First-principles data

- monoclinic Ba2ZnV2O8 in P2_1/c: RPBE ΔE_f -2.5 eV atom⁻¹
- cubic perovskite KMnF3 in Pm-3m: PBE0 average volume per atom 15 Å³/atom; vs observed: volume 14.65 Å³/atom (293 K, diffraction)
- monoclinic Eu2W3O12 in C2/c: r²SCANh spin moment of europium 5.92 μB
- otavite (CdCO3) in R-3c: r²SCAN0 polycrystalline shear modulus G 38.5 GPa, aggregate Young's modulus 104 GPa, Poisson coefficient ν in the isotropic approximation 0.346, elastic modulus C11 204 GPa, elastic modulus C12 105 GPa, elastic modulus C13 85.0 GPa
- ThOSe in P4/nmm: revPBE calculated energy gap 0.9 eV; vs observed: band gap 1.65 eV (single crystal, single-crystal optical absorption)
- A15 Nb3Ge: HSEsol average volume per atom 17 Å³/atom; vs observed: volume 17.25 Å³/atom (diffraction)
- rhombohedral Na2Mg(CO3)2 in R-3: PBE+D3 polycrystalline shear modulus G 38.2 GPa, aggregate Young's modulus 97.2 GPa, Poisson coefficient ν in the isotropic approximation 0.272, elastic modulus C11 176 GPa, elastic modulus C12 46.8 GPa, elastic modulus C13 30.9 GPa
- monoclinic Na2In2GeSe6 in Cc: r²SCANh cell length a 12.712 Å, lattice parameter b 8.259 Å, c lattice constant 12.921 Å, β angle 108.50 degrees